{"formula": "Hf5ZrMnZn5", "sg": "Imm2", "xc": "DFT-HSE06", "DOS near EF (about ±0.4 eV) [states/eV per atom]": 0.344}
{"formula": "1T-PdSe2", "case": "initially octahedrally coordinated, 1T", "xc": "HSE06+D3(BJ)", "mean atomic volume [Å^3/atom]": 18.5, "observed": "PdSe2 (Pbca): volume 21.20 Å³/atom (diffraction)"}
{"formula": "La2Fe2O3S2", "sg": "I4/mmm", "xc": "DFT-PBEsol", "DOS near EF (about ±0.2 eV) [states/eV per atom]": 0.509, "largest atomic spin magnetic moment [μ_B]": 3.033, "observed": "ordered moment 3.3 μB (anti-Sr2MnO2Mn2Sb2 type, tetragonal, for Fe, 1.8 K, neutron powder diffraction)"}
{"formula": "NiAg3", "sg": "I4/mmm", "xc": "DFT-PBEsol", "⟨vF⟩ [10⁵ m/s]": 5.660}
{"formula": "B1 TlCl", "xc": "DFT-HSE06", "theoretical bandgap [eV]": 3.33, "observed": "TlCl (Pm-3m): band gap 3.22 eV (indirect)"}
{"formula": "ZnPbTi4N2", "sg": "P-6m2", "xc": "DFT-r2SCAN", "DOS near EF (about ±0.2 eV) [states/eV per atom]": 0.571}
{"formula": "MgIn2Se4", "sg": "P-42m", "xc": "TPSSh", "theoretical lowest direct band-gap energy E_dir [eV]": 1.878}
{"formula": "Ti2InAl", "sg": "P4/mmm", "case": "+1.6% biaxial strain in the (100) plane", "xc": "DFT-r2SCAN", "cell parameter along the c axis [Å]": 8.477, "theoretical density [g/cm3]": 5.510, "mean nearest-neighbour (NN) spacing [Å]": 2.841, "minimum first-shell coordination distance d_min of In [Å]": 2.871, "maximum first-shell In–neighbour separation r_max [Å]": 3.078, "strain perpendicular to the (100) plane [%]": -0.855}
{"formula": "Pb2CdS2Se", "sg": "Imm2, orthorhombic", "case": "shear strain of +1.5% between the [001] and [100] directions", "xc": "TASK", "hole eff. mass (directional harmonic avg.) [m_0]": 0.305}
{"formula": "CsKLaBiS4", "sg": "P2/m, monoclinic", "xc": "PET-OMat-S+D3(BJ) (machine-learned potential)", "ΔHf [eV atom⁻¹]": -1.45}
{"formula": "VO2", "sg": "Fm-3m, cubic", "case": "in the unit cell of WO2", "xc": "DFT-PBEsol", "incompressibility [GPa]": 157, "observed": "unstrained VO2 (monoclinic M1, P21/c): bulk modulus 194 GPa (single crystal, 300 K, single-crystal XRD equation of state)"}
{"formula": "Hf2NiSi2", "sg": "C2/m, monoclinic", "case": "+2.4% biaxial strain parallel to (001)", "xc": "DFT-PBEsol", "DOS near EF (about ±0.2 eV) [states/eV per atom]": 0.488, "elastic strain energy [meV atom⁻¹]": 14.51, "half-trace of the in-plane stress tensor (compression negative) [GPa]": 6.389}
{"formula": "Ba2IrO4", "sg": "I4/mmm", "case": "+2% biaxial strain in the (001) plane", "xc": "DFT-PBEsol", "mean atomic volume [Å^3/atom]": 15.5}
{"formula": "MnCo7", "sg": "P-6m2, hexagonal", "xc": "DFT-PBEsol", "remark": "doubtful; without LO-TO splitting", "maximum zone-center phonon frequency (no LO-TO splitting) [cm-1]": 315}
{"formula": "Na5CuN2", "sg": "I4/mmm", "case": "+1% uniaxial strain along [001]", "xc": "mBEEF", "theoretical bandgap [eV]": 0.00}
{"formula": "KSnAs", "sg": "P63mc", "xc": "DFT-r2SCAN", "hole eff. mass (directional harmonic avg.) [m_0]": 0.359}
{"formula": "C6H4ClNO", "sg": "P21", "case": "at 1.5 GPa", "xc": "HSE06+D3(BJ)", "remark": "doubtful", "electron band mass [m_0]": 6.07}
{"formula": "Au2CuSn4", "sg": "R-3m", "xc": "optB88-vdW", "DOS near EF (about ±0.2 eV) [states/eV per atom]": 0.411}
{"formula": "Li2HgGeS2Se2", "sg": "Fmm2, orthorhombic", "case": "in the unit cell of Li2HgSiS2Se2", "xc": "DFT-HSE06", "mean nearest-neighbour (NN) spacing [Å]": 2.341, "average Ge-site bond length (4 nearest neighbors) [Å]": 2.285}
{"formula": "SrMg2NiF8", "sg": "P2/m, monoclinic", "case": "↑↑↓ spin order", "xc": "LDA+U", "largest atomic spin magnetic moment [μ_B]": 1.812, "total energy relative to the ferromagnetically initialised calculation [meV per Ni atom]": -0.196}
{"formula": "Ru4Ni5", "sg": "I4/mmm", "case": "on the lattice of Ru4Ir5", "xc": "DFT-r2SCAN", "DOS near EF (about ±0.2 eV) [states/eV per atom]": 1.242, "spin polarisation in the vicinity of the Fermi level [%]": -9.55, "GH [GPa]": 68.00, "Young's modulus (Voigt–Reuss–Hill average) [GPa]": 160.7, "stiffness matrix element C11 [GPa]": 187.1, "stiffness matrix element C12 [GPa]": 41.81}
{"formula": "In6AsP5", "sg": "P31m", "case": "+4.5% shear strain between [11-20] and [1-100]", "xc": "r²SCANh", "theoretical lowest direct band-gap energy E_dir [eV]": 1.310}
{"formula": "NbTe", "sg": "P6_3/mmc, hexagonal", "xc": "DFT (LDA)", "remark": "doubtful: it includes the strain energy of another functional's geometry", "ΔHf [eV atom⁻¹]": -0.15}
{"formula": "Ca6In2O", "sg": "Fm-3m, cubic", "case": "-1% biaxial strain parallel to (110)", "xc": "DFT-HSE06", "theoretical bandgap [eV]": 0.00}
{"formula": "ScTaO4", "sg": "P2_1, monoclinic", "xc": "DFT-HSE06", "theoretical lowest direct band-gap energy E_dir [eV]": 4.703}
{"formula": "LaYBi2", "sg": "P4/mmm", "xc": "DFT (LDA)", "lowest zone-center optical phonon frequency (negative if imaginary) [cm-1]": 47.53}
{"formula": "MgCd6ZnS8", "sg": "P-42m, tetragonal", "case": "at a pressure of 2 GPa", "xc": "GLLB-SC", "hole eff. mass (directional harmonic avg.) [m_0]": 0.464}
{"formula": "Sb2AsTe", "sg": "C2/m, monoclinic", "case": "shear strain of +1.5% between the [010] and [100] directions", "xc": "DFT-r2SCAN", "mean nearest-neighbour (NN) spacing [Å]": 2.971, "minimum first-shell coordination distance d_min of As [Å]": 2.909, "maximum first-shell As–neighbour separation r_max [Å]": 3.048}
{"formula": "Ti5Co4Pt", "sg": "P4/mmm, tetragonal", "xc": "SevenNet-0 (machine-learned potential)", "GH [GPa]": 20.38, "Young's modulus (Voigt–Reuss–Hill average) [GPa]": 58.70, "stiffness matrix element C11 [GPa]": 173.0, "stiffness matrix element C12 [GPa]": 160.5, "stiffness matrix element C13 [GPa]": 157.9, "stiffness matrix element C33 [GPa]": 173.7}
{"formula": "Mg3Au4Al", "sg": "I4/mmm", "xc": "PET-MAD-S 1.6 (machine-learned potential)", "lowest zone-center optical phonon frequency (negative if imaginary) [cm-1]": 38.87}
{"formula": "NaRhS2", "sg": "R-3m, rhombohedral", "xc": "DFT-PBEsol", "remark": "doubtful", "ε(0)": 14.9}
{"formula": "rorisite (CaFCl)", "case": "+2.4% biaxial strain parallel to (001)", "xc": "DFT-HSE06", "lattice parameter a [Å]": 3.977, "cell parameter along the c axis [Å]": 6.682, "theoretical density [g/cm3]": 2.971, "mean nearest-neighbour (NN) spacing [Å]": 2.583, "minimum first-shell coordination distance d_min of Cl [Å]": 3.005, "maximum first-shell Cl–neighbour separation r_max [Å]": 3.403, "observed": "unstrained CaFCl (P4/nmm): a = 3.89, c = 6.81 Å (X-ray diffraction)"}